{"compound": "tetragonal PbTiO3", "method": "PET-OMAD-S+D3(BJ) (machine-learned potential)", "remark": "doubtful: it relaxed to a cell whose proportions differ from the given one's by over 8%", "average volume per atom [Å³/atom]": 12, "observed": "volume 12.67 Å³/atom (158 K, diffraction)"}
{"compound": "In5AlNP5", "space_group": "Cm, #8", "method": "DFT (PBEsol)", "formation energy per atom [eV/atom]": -0.2}
{"compound": "KB2SbO6", "space_group": "R-3, #148", "method": "DFT (r2SCAN)", "calculated bandgap energy [eV]": 4.3}
{"compound": "BaN6", "space_group": "Fddd", "method": "DFT (r2SCAN)", "calculated bandgap energy [eV]": 4.1}
{"compound": "CsYW2O8", "space_group": "P-3m1", "method": "DFT (r2SCAN)", "calculated smallest valence-to-conduction band gap at the same k-point [eV]": 5.223}
{"compound": "HfPdAgAl", "space_group": "F-43m", "system": "at 5 GPa", "method": "DFT (PBEsol)", "density of states within about 0.2 eV of the Fermi energy [states/eV per atom]": 0.383, "average Fermi velocity [10⁵ m/s]": 5.259}
{"compound": "ordered In0.2Al0.8N", "space_group": "I-4m2, #119", "method": "hybrid DFT (HSE06)", "calculated bandgap energy [eV]": 3.5, "observed": "In0.2Al0.8N (alloy, P63mc): band gap 4.44 eV (film, in the basal plane, 300 K, spectroscopic ellipsometry)"}
{"compound": "ordered CaAuAs0.5P0.5", "space_group": "P3m1, #156", "system": "sheared by +1.8% between the [0001] and [11-20] axes", "method": "SG4", "remark": "without LO-TO splitting", "maximum zone-center phonon frequency (no LO-TO splitting) [cm^-1]": 227}
{"compound": "MnCo", "space_group": "Pmma", "method": "hybrid DFT (HSE06)", "calculated bandgap energy [eV]": 0.0}
{"compound": "TaW5Li4", "space_group": "Cmmm, #65", "method": "DFT (r2SCAN)", "average volume per atom [Å³/atom]": 16}
{"compound": "CsAgPo", "space_group": "P4/nmm, #129", "method": "hybrid DFT (HSE06)", "remark": "doubtful", "m_h* (harmonic average over directions) [m₀]": 0.462}
{"compound": "Rb2Sc2F4Br3Cl", "space_group": "I4mm, #107", "system": "-3% (001) biaxial strain", "method": "DFT (r2SCAN)", "lattice strain Δd/d_0 of the (001) planes [%]": 1.608}
{"compound": "TaCoGe", "space_group": "P63mc", "method": "WC", "remark": "doubtful: the average over energy may be far from the value at the Fermi level itself, and can even change the other way", "density of states within about 0.2 eV of the Fermi energy [states/eV per atom]": 0.277}
{"compound": "VMoIrRh", "space_group": "Pmmm, #47", "method": "PET-OMat-S (machine-learned potential)", "remark": "without LO-TO splitting", "maximum zone-center phonon frequency (no LO-TO splitting) [cm^-1]": 225}
{"compound": "ordered Cs0.5Rb0.5NaSe", "space_group": "P4mm, #99", "method": "DFT (LDA)", "remark": "doubtful: it includes the strain energy of another functional's geometry", "formation energy per atom [eV/atom]": -1.1}
{"compound": "Ag2GeSSe2", "space_group": "Imm2", "method": "HSEsol", "average volume per atom [Å³/atom]": 24}